Simulation summary

DFT (LDA) run on CaMnSi [P4/nmm], (100) surface, 9.8 Å film finished: work function = 3.61 eV
DFT-PBEsol run on tetragonal K2Se [I4/mmm, No. 139], Bi-on-Se substitution (BiSe), under +1.5% of biaxial strain in the (001) plane, 1 in 8 finished: net spin moment of the cell = 1 μB, largest spin moment on one atom = 0.337 μB
HSE06@PBE run on orthorhombic InGa2PAs2 [Imm2, No. 44] finished: computed smallest direct gap = 1.198 eV
rVV10 run on monoclinic ZrMoW2Te8 [Pm, No. 6] finished: mean distance from Mo to its 8 nearest neighbours = 2.859 Å, mean distance from W to its 8 nearest neighbours = 2.869 Å
DFT-PBEsol run on (110) tetragonal ordered Mg0.5Cd0.5Te surface [I-42d, No. 122], 4.6 Å film finished: ionization energy = 5.68 eV
DFT-PBEsol run on In2S3 [Cm] finished: volume = 25.7 Å³/atom; vs experimental value: In2S3 (R-3c): volume = 21.83 Å³/atom (diffraction)
DFT-PBE run on (11-20) rhombohedral ordered Ga0.6Al0.4Sb surface [R3m, No. 160], 8.8 Å film finished: electron affinity = 3.96 eV
r²SCAN+rVV10 run on ZrTiP2Cl2 [Pm], sheet, 1 layer finished: computed smallest direct gap = 1.938 eV
DFT (LDA) run on ScNbCo2Sb2 [R3m], Hf substituting for Sc, 1 in 4 finished: lattice constant a = 4.171 Å, lattice constant c = 20.41 Å, mean distance from the doped site to its 10 nearest neighbours = 2.795 Å, change in volume per atom = 0.107 %
DFT-PBE run on MoW5 [Cmmm], (010) surface, 6.7 Å film finished: mean distance to the nearest neighbour = 2.695 Å, distance between the film's outermost nuclei = 4.375 Å, shortest distance between two atoms = 2.686 Å
DFT-PBEsol run on (10-10) wurtzite ZnTe surface [P6_3mc, No. 186], 3.7 Å film finished: surface energy = 0.27 J/m2; vs experimental value: ZnTe (F-43m): surface energy = 0.56 J/m² ((110) face, fracture energy, fracture experiments)
SevenNet-0 (machine-learned potential) run on rhombohedral ZrNbC2 [R-3m, No. 166], Mn-on-Nb substitution (MnNb), 1 in 7 finished: substitution energy = 2.61 eV